Calculations on Al2NP (P3m1) (under 3 GPa) with mBEEF yield a V/N of 14.5 Å3/atom.

With WC, we obtain for CrB-type vanadium monoboride a V/N of 9.0 Å3/atom. When VB (Cmcm) is measured, the volume is 9.16 Å³/atom (295 K, diffraction).

Calculations on PtS (P42/mmc) (-1% uniaxial strain along [100]) with rev-vdW-DF2 (remark: without LO-TO splitting) yield an ω_max(Γ) of 463 1/cm.

With DFT (PBEsol), we obtain for SrPt3Ga2 (P6/mmm) a B0 of 144 GPa.